Calculated properties

[PBE+D3(BJ)] β-Si3N4, at a pressure of 3 GPa: atomic volume = 10.4 Å3/atom; vs observed: Si3N4 (P63/m) at ambient pressure: volume = 10.42 Å³/atom (diffraction)
[LDA] ordered Sc0.5In0.5N [No. 123], +2.4% [110] uniaxial strain: elastic strain energy = 5.571 meV atom⁻¹, uniaxial stress σ (positive in tension) = 6.022 GPa
[rev-vdW-DF2] Hf4AgZnAl6 [C2/m], +1.5% shear strain between [010] and [100]: density of states N(E) averaged over approximately EF ± 0.4 eV = 0.543 states/eV per atom, elastic strain energy = 0.995 meV atom⁻¹, σ_shear = 1.232 GPa
[LDA] AgGaS2 [P-6m2]: atomic volume = 21.4 Å3/atom; vs observed: AgGaS2 (I-42d): volume = 21.30 Å³/atom (diffraction)